DFT results

crystal; space group; functional; result; measured
La4O4Se2S; Amm2; HSE; calculated min. direct gap 2.53 eV; -
nitrosonium hexafluorophosphate; P1; HSE; calculated min. direct gap 4.91 eV; -
Ba1 H3 Na1; Pnma; HSE; "calculated min. direct gap 3.73 eV; mass per unit volume 3.26 g/cm³; formation energy ΔE_cp relative to the most competing phases 26 meV atom⁻¹"; -
Ag1 Cu1 Hg1 Si1 Te4; I-4; HSE; calculated min. direct gap 0.67 eV; -
N3 Ta1 Zn2; Cmc21; HSE; "calculated min. direct gap 3.67 eV; calculated electronic band gap E_g with SOC included 3.58 eV; mass per unit volume 7.71 g/cm³; formation energy ΔE_cp relative to the most competing phases -66 meV atom⁻¹"; N3 Ta1 Zn2 (alloy, P63mc): band gap = 2.4 eV (film, UV-Vis absorption)
Ag2 Cd3 I18 Mg5; C2; HSE; calculated min. direct gap 3.43 eV; -
delafossite copper scandium oxide; R-3m; r2SCAN+U+rVV10; calculated min. direct gap 2.98 eV; optical gap = 3.88 eV (3-layer polytype, powder, UV-vis absorption spectra)
In1 Li1 O6 Ti2; Pmc21; HSE; calculated min. direct gap 4.81 eV; -